Calculated properties

AlAs2B [P-4m2] (ε_biax = -2% in the (100) plane) was studied in WC, where its V/N equals 17.5 Å3/atom. Within optB88-vdW, alpha-tin(II) sulfide (at 2 gigapascals) is found to have a V/N of 23.8 Å3/atom. In the lab, SnS (Pnma) at ambient pressure shows a volume of 24.31 Å³/atom (diffraction). FScSe [P4/nmm] was studied in r2SCAN, where its V/N equals 15.2 Å3/atom. Cs3H2F [Immm] (+1.5% biaxial strain in the (001) plane) was studied in PBEsol, where its V/N equals 29.4 Å3/atom. Al2B2BaO7 [R32] was studied in r2SCAN, where its V/N equals 14.9 Å3/atom. Within MS1, HfLa2MgO6 [C2/m] is found to have a V/N of 13.1 Å3/atom. Mn2OsSi [Pmmm] (ε_biax = +1.2% in the (100) plane) was studied in MACE-MPA-0 (machine-learned potential), where its V/N equals 12.3 Å3/atom. AlCu2 [Cmmm] was studied in PBEsol, where its V/N equals 12.3 Å3/atom. CaIrRh [Imma] was studied in MS-B86bl, where its V/N equals 17.8 Å3/atom. Within AM05, MgLa2Al [Fm-3m] is found to have a V/N of 28.2 Å3/atom. Within PBEsol, NNbO2Sr [P4mm] is found to have a V/N of 13.6 Å3/atom. Ga3Se2Te [Cm] was studied in r²SCAN+D3(BJ), where its V/N equals 26.6 Å3/atom. Within r2SCAN, Al2InSb3 [Imm2] is found to have a V/N of 31.2 Å3/atom. Within PBEsol, Al7Sn3 [C2/m] is found to have a V/N of 19.6 Å3/atom. Within PBE0-1/3, Na2InGaSe4 [I-4] is found to have a V/N of 28.5 Å3/atom. Within MACE-MPA-0+D3(BJ) (machine-learned potential), strontium hafnate [Cmcm] (ε_biax = +1.5% in the (001) plane) is found to have a V/N of 13.8 Å3/atom. BiS2SbTe [Cm] was studied in HSE06+D3(BJ), where its V/N equals 26.1 Å3/atom. Ag3BaLu2 [P4/mmm] was studied in vdW-DF2, where its V/N equals 27.3 Å3/atom. Within r2SCAN, germanium [Cmcm] is found to have a V/N of 24.6 Å3/atom. In the lab, Ge (Fd-3m) shows a volume of 22.64 Å³/atom (298 K, diffraction). C2HfMoW [R3m] was studied in PBEsol, where its V/N equals 12.4 Å3/atom. Within MACE-MPA-0 (machine-learned potential), CuIn4Ni3 [Im-3m] is found to have a V/N of 16.0 Å3/atom. C2CsCu [P42/mmc] (+1.5% axial strain in the [110] direction) was studied in r2SCAN, where its V/N equals 28.0 Å3/atom. Within r2SCAN, As2BeGe2P2Zn [P1] is found to have a V/N of 19.8 Å3/atom. Within PBEsol, ordered Mg0.5Cd0.25Zn0.25Se [Amm2] is found to have a V/N of 25.6 Å3/atom. Mo3NbW [R3m] was studied in MACE-MPA-0 (machine-learned potential), where its V/N equals 16.2 Å3/atom. ordered Cs0.25K0.5Li0.25Cl [Cmmm] was studied in PBEsol, where its V/N equals 28.6 Å3/atom. Within HSE06, AsPtSr [P63/mmc] is found to have a V/N of 23.7 Å3/atom. gallium niobate [C2/m] was studied in LDA, where its V/N equals 12.2 Å3/atom. Experiment gives GaNbO4 (C2) a volume of 12.59 Å³/atom (diffraction). Co3Fe2Ge [P-3m1] (-1% axial strain in the [0001] direction) was studied in MACE-MPA-0 (machine-learned potential), where its V/N equals 11.7 Å3/atom. Within MACE-MPA-0+D3(BJ) (machine-learned potential), orthorhombic copper germanate (ε_biax = +1% in the (001) plane) (remark: not the ground state) is found to have a V/N of 12.1 Å3/atom. When unstrained CuGeO3 (Pmma) is measured, the volume is 11.98 Å³/atom (diffraction). CuTi2V3 [R-3m] was studied in HSE06, where its V/N equals 14.2 Å3/atom. CoNiPd2 [P4/mmm] was studied in HISS (remark: doubtful: it relaxed to a cell whose proportions differ from the given one's by over 8%), where its V/N equals 13.8 Å3/atom.